First-principles data

Calculations on tolbachite (CuCl2) with DFT (r2SCAN) yield a lattice constant a of 6.983 Å, a lattice constant b of 3.301 Å, a lattice constant c of 6.845 Å and a cell angle β of 119.57 degrees. Experimentally, CuCl2 (C2/m) has a = 6.799, b = 3.294, c = 6.772 Å (monoclinic layered, 2.55 K, neutron powder diffraction, on the paper's own axes).

With DFT (r2SCAN), we obtain for AlB2-type ScB2 in P6/mmm a lattice constant a of 3.145 Å and a lattice constant c of 3.528 Å. As measured, it has a = 3.148 Å (AlB2 type, X-ray powder diffraction).

With DFT (PBEsol), we obtain for 3C-SiC in F-43m a lattice constant a of 4.357 Å. As measured, it has a = 4.358 Å (β).

Calculations on Li2SiO3 in Cmc21, No. 36 with hybrid DFT (HSE06) yield a lattice constant a of 9.361 Å, a lattice constant b of 5.377 Å and a lattice constant c of 4.675 Å. In experiments on Li2SiO3 (Cmc21), a = 9.394, b = 5.404, c = 4.649 Å (298 K, diffraction, on the paper's own axes).